LDA (VWN) run on aluminum vanadium selenide (AlVSe4) in P2/m finished: net spin moment = 0.00 Bohr magnetons per atom
DFT-r2SCAN run on face-centered cubic copper finished: average volume per atom = 11.5 A^3/atom [experiment: volume 11.81 Å³/atom (diffraction)]
HSEsol run on Al1 As2 Ga2 Sb1(010) surface in Imm2, film 6.2 angstroms in thickness finished: IP = 5.24 eV
DFT-r2SCAN run on Si2N2O in Cmc21, (010) surface, 5.5 Å film finished: mean NN distance = 1.627 Å, film thickness (nucleus to nucleus) = 4.202 Å, minimum nearest-neighbour distance = 1.602 Å
DFT-PBE run on Ge1 Ni1 Ru1 Si1(100) surface in P21, film 4.7 angstroms in thickness finished: WF = 4.38 eV
r2SCAN+D3(BJ) run on B1 Be2 F2 K1 O3 in R32, N_O center, substituted fraction x = 1/12 finished: theoretical widest DOS gap near the Fermi level EF = 3.951 eV, theoretical occupied-unoccupied gap = 2.426 eV [experiment: undoped B1 Be2 F2 K1 O3 (R32): optical gap 8.43 eV (UV absorption edge)]
DFT-PBE run on Mg2CdZnO4 in P3m1 (remark: without LO-TO splitting) finished: highest optical phonon frequency at Γ = 606 1/cm
DFT (LDA) run on 2H-silver(11-20) surface, film 8.8 angstroms in thickness (remark: doubtful: it includes the strain energy of another functional's geometry) finished: surface energy = 1.29 J/m^2 [experiment: Ag (Fm-3m): mean surface energy 1.14 J/m² (crystal-vapor)]
PBE+D3(BJ) run on Au1 H4 Li3 O4 in Cm, free-standing 2D crystal, 1-layer slab (remark: doubtful) finished: electron affinity χ = 2.73 eV
DFT (LDA) run on MoTe2 in P21/m (remark: doubtful: it includes the strain energy of another functional's geometry) finished: ΔHf = -0.27 eV atom⁻¹ [experiment: formation enthalpy -84 kJ/mol (powder, 298.15 K, quoted from O'Hare and Hope)]
DFT-PBEsol run on Sn4AsP3 in Pm-3m finished: ΔHf = -0.08 eV atom⁻¹
DFT (LDA) run on Ba1 O6 Sr1 Ti1 Zr1 in F-43m (remark: doubtful) finished: orientationally averaged effective hole mass (harmonic average) = 1.135 m0